Computed values

DFT (PBE) run on W2B in I4/mcm, -1% biaxial strain in the (001) plane finished: length of lattice vector a = 5.526 Å, c lattice constant = 4.832 Å, density = 17.04 g/cm^3, mean nearest-neighbour (NN) spacing = 2.380 Å, minimum first-shell coordination distance d_min of B = 2.380 Å, longest center-to-vertex distance in the B coordination polyhedron = 2.416 Å [lab value: unstrained W2B (I4/mcm): a = 5.568, c = 4.744 Å (powder, X-ray diffraction); unstrained W2B (tetragonal, I4/mcm): density 17.09 g/cm³ (theoretical (X-ray) density)]